First-principles data

| compound | space group | system | method | remark | result | observed |
|---|---|---|---|---|---|---|
| Sr2CN2F2 | P-3m1, trigonal | ε_[1-100] = +0.5%, uniaxial | SevenNet-l3i5 (machine-learned potential) | - | lowest zone-center optical phonon frequency (negative if imaginary) 72.21 cm^-1 | - |
| LaPdIn2Si | Imm2, orthorhombic | - | vdW-DF3-opt2 | - | E_form -0.54 eV atom⁻¹ | - |
| Pb3ZnSn2Te6 | Amm2, orthorhombic | - | PET-OMAD-S (machine-learned potential) | without LO-TO splitting | highest-frequency Γ mode without LO–TO splitting 133 cm^-1 | - |
| ordered In0.75Al0.25As0.5Sb0.25P0.25 | Cm, monoclinic | - | HSE06 | - | average nearest-neighbor distance around Sb (CN = 4) 2.725 angstrom; average nearest-neighbor distance around P (CN = 4) 2.551 angstrom | - |
| CaO3 | Aea2, orthorhombic | +0.5% (001) biaxial strain | AK13 | - | direction-averaged optical dielectric constant 2.734; directionally averaged long-wavelength refractive index 1.654 | - |
| stishovite (SiO2) | P42/mnm | -1% uniaxial strain along [100] | PBEsol | without LO-TO splitting | highest-frequency Γ mode without LO–TO splitting 932 cm^-1 | unstrained SiO2 (P42/mnm): highest zone-centre phonon = 966.2 cm⁻¹ (Raman) |
| delafossite CuAlO2 | R-3m | +1% biaxial strain in the (10-10) plane | HSE06 | - | theoretical smallest direct gap 4.009 eV | - |
| paramontroseite VO2 | Pnma | +2% biaxial strain in the (001) plane | optPBE-vdW | - | magnetic moment per atom 0.33 μB per atom | - |
| Ag2Au | I4/mmm, tetragonal | +1% (001) biaxial strain | r²SCAN | without LO-TO splitting | highest-frequency Γ mode without LO–TO splitting 151 cm^-1 | - |
| WAlO4 | C2/m, monoclinic | +2% (001) biaxial strain | PBEsol | - | theoretical Eg 1.06 eV | - |
| ZrRu2In | Fm-3m, cubic | - | r²SCAN | - | mean density of states in a window of roughly ±0.2 eV centred on EF 0.994 states/eV per atom; average band velocity magnitude at EF 3.089 10⁵ m/s; orientationally averaged unscreened plasma frequency 4.288 eV; direction-averaged resistivity scaling figure of merit (ρ0λ) 10.02 10⁻¹⁶ Ω m² | - |
| germanium(II) selenide | Cmcm, orthorhombic | - | r2SCAN+rVV10 | - | volume per atom 26.2 A^3/atom | GeSe (Pnma): volume = 22.91 Å³/atom (diffraction) |
| SrVNiAs2 | I-4m2 | - | r²SCAN | - | polycrystalline shear wave velocity 2.342 km/s; elastic-constant Debye temperature TD 288.1 K | - |
| RbKAuAs | Ama2, orthorhombic | - | r²SCAN | doubtful | hole conductivity effective mass (directional harmonic mean) 1.777 mₑ | - |
| ordered Ba0.25Ca0.75S | Cmmm, orthorhombic | - | HSE06 | - | theoretical Eg 3.21 eV | - |
| delta′-dititanium nitride | - | - | PBEsol | - | mean density of states in a window of roughly ±0.2 eV centred on EF 0.414 states/eV per atom | - |
| Nb2FePtSn2 | I-42d, tetragonal | - | AK13 | - | hole conductivity effective mass (directional harmonic mean) 1.161 mₑ | - |
| ZnTl2Se4 | I-4, tetragonal | at the lattice parameters of ZnIn2Se4 | HSE06 | - | theoretical Eg 1.04 eV | - |
| orthorhombic silicon(IV) sulfide | - | - | r2SCAN+D3(BJ) | - | lowest zone-center optical phonon frequency (negative if imaginary) 82.39 cm^-1 | - |
| ordered Sb2Se0.5S0.5 | P-1, triclinic | - | rSCAN | - | theoretical Eg 0.00 eV | - |
| W3Ru | Pm-3n, cubic | - | LAK | doubtful: the pseudopotential, basis or grid may have caused an error | volume per atom 15.7 A^3/atom | - |
| BaHfV2O8 | P-3m1, trigonal | - | BEEF-vdW | - | volume per atom 17.2 A^3/atom | - |
| MnFe2Ni | R-3m | - | r²SCAN | - | mean density of states in a window of roughly ±0.2 eV centred on EF 0.771 states/eV per atom; average band velocity magnitude at EF 3.276 10⁵ m/s; electron spin polarization in an energy window around EF -57.58 %; maximum site-projected spin moment 3.457 μ_B | - |
| ordered Mg0.75Cd0.25O | Pmmm, orthorhombic | - | PBEsol | - | theoretical Eg 1.80 eV | - |
| ordered Na0.5Li0.5VS2 | P-3m1, trigonal | - | PBEsol | - | theoretical Eg 0.51 eV | - |
| ordered GaTe0.25Se0.75 | Pm, monoclinic | - | rVV10 | - | mass density 4.897 g/cm3; mean nearest-neighbour distance 2.520 angstrom; cell length a 6.795 angstrom; b-axis length 3.935 angstrom; cell length c 8.470 angstrom; angle β between the conventional lattice vectors a and c 105.6 degrees | - |
| LaYPtPd | F-43m | - | r²SCAN | - | mass density 9.568 g/cm3; mean nearest-neighbour distance 3.101 angstrom; cell length a 7.162 angstrom; avg. NN distance at the Pt site (8 neighbors) 3.101 angstrom | - |
| Ni2As | Fm-3m, cubic | - | PBEsol | - | E_form -0.23 eV atom⁻¹ | - |
| Sr2GaO3H | I4mm, tetragonal | - | HSE06 | - | theoretical smallest direct gap 4.599 eV | - |
| aluminium monoselenide | R-3m, rhombohedral | - | rVV10 | without LO-TO splitting | highest-frequency Γ mode without LO–TO splitting 442 cm^-1 | - |
| MgSc2SnO6 | R3 | - | SevenNet-0 (machine-learned potential) | - | volume per atom 11.8 A^3/atom | - |
| In2AlP2As | I-4m2, tetragonal | - | SCAN | - | hole conductivity effective mass (directional harmonic mean) 0.195 mₑ | - |